## HfZrOs2 (Fm-3m)
r2SCAN+rVV10 results
shear modulus: 124 GPa
Young's modulus: 315 GPa

## SmCuGe (P63/mmc)
r2SCAN meta-GGA results
shear modulus: 58 GPa
Young's modulus: 144 GPa

## SrMg2Ag (Cmcm)
r2SCAN meta-GGA results
shear modulus: 17 GPa
Young's modulus: 44 GPa

## Hf2MoHg (Fm-3m)
r2SCAN meta-GGA results
shear modulus: 51 GPa
Young's modulus: 137 GPa

## BiCuTe2 (Pnma)
r2SCAN+D4 results
shear modulus: 19 GPa
Young's modulus: 49 GPa

## Sc3AlB (Pm-3m)
r2SCAN meta-GGA results
shear modulus: 59 GPa
Young's modulus: 144 GPa

## Y3Cu3Sb4 (I-43d)
r2SCAN+rVV10 results
shear modulus: 58 GPa
Young's modulus: 141 GPa

## NiFe2Se4 (C2/m)
r2SCAN meta-GGA results
shear modulus: 29 GPa
Young's modulus: 74 GPa

## Ac6IrO12 (R-3)
r2SCAN meta-GGA results
shear modulus: 45 GPa
Young's modulus: 120 GPa

## RbLaFe4As4 (P4/mmm)
r2SCAN meta-GGA results
shear modulus: 30 GPa
Young's modulus: 76 GPa

## krautite MnHAsO4·H2O
r2SCAN+U+rVV10 results
shear modulus: 21 GPa
Young's modulus: 54 GPa

## Li4Mn3Cl10 (C2/m)
r2SCAN+U+rVV10 results
shear modulus: 17 GPa
Young's modulus: 42 GPa

## BaCuSe2 (P4/nmm)
r2SCAN+rVV10 results
shear modulus: 21 GPa
Young's modulus: 55 GPa

## Ca2Ga2Se5 (P-3m1)
r2SCAN+rVV10 results
shear modulus: 19 GPa
Young's modulus: 50 GPa

## Mo6Co7 mu phase
r2SCAN meta-GGA results
shear modulus: 84 GPa
Young's modulus: 226 GPa

## CuGa3As2Se2 (P-4m2)
r2SCAN+rVV10 results
shear modulus: 38 GPa
Young's modulus: 98 GPa

## In36ReTe18Se17 (P3m1)
r2SCAN+rVV10 results
shear modulus: 16 GPa
Young's modulus: 41 GPa

## Y3PtAg2 (P4/mmm)
r2SCAN meta-GGA results
shear modulus: 31 GPa
Young's modulus: 83 GPa

## Ho4Ga3Ge (Pmm2)
r2SCAN meta-GGA results
shear modulus: 54 GPa
Young's modulus: 133 GPa

## HfTiC2 (R-3m)
DFT (PBEsol) results
shear modulus: 185 GPa
Young's modulus: 447 GPa

## mu-Ta7Fe6
r2SCAN meta-GGA results
shear modulus: 97 GPa
Young's modulus: 251 GPa
measured: Young's modulus = 257 GPa (nanoindentation)

## Al8Sb7N (C2)
r2SCAN+rVV10 results
shear modulus: 36 GPa
Young's modulus: 91 GPa

## BiSbO4 (Pnna)
r2SCAN+rVV10 results
shear modulus: 49 GPa
Young's modulus: 130 GPa

## YCuSi (P6_3/mmc)
DFT (PBEsol) results
shear modulus: 62 GPa
Young's modulus: 156 GPa

## Zr3GaO (Cmcm)
r2SCAN+rVV10 results
shear modulus: 80 GPa
Young's modulus: 204 GPa

## BaCo2(AsO4)2 (R-3)
r2SCAN meta-GGA results
shear modulus: 40 GPa
Young's modulus: 100 GPa

## Pb16FeZr15O48 (P1)
r2SCAN meta-GGA results
shear modulus: 51 GPa
Young's modulus: 127 GPa

## PdSi64 (P-43m)
r2SCAN meta-GGA results
shear modulus: 63 GPa
Young's modulus: 156 GPa

## BaBi4O9 (P2/c)
r2SCAN meta-GGA results
shear modulus: 27 GPa
Young's modulus: 74 GPa

## La2Ir3Al5 (Ibam)
r2SCAN meta-GGA results
shear modulus: 50 GPa
Young's modulus: 132 GPa

## CuSbS3 (R-3)
r2SCAN+rVV10 results
shear modulus: 23 GPa
Young's modulus: 58 GPa

## Sm3Ga5O12 (Ia-3d)
r2SCAN meta-GGA results
shear modulus: 87 GPa
Young's modulus: 223 GPa
measured: shear modulus = 85.06 GPa (garnet, cubic, 293 K, Hill average of single-crystal constants, ultrasonic pulse)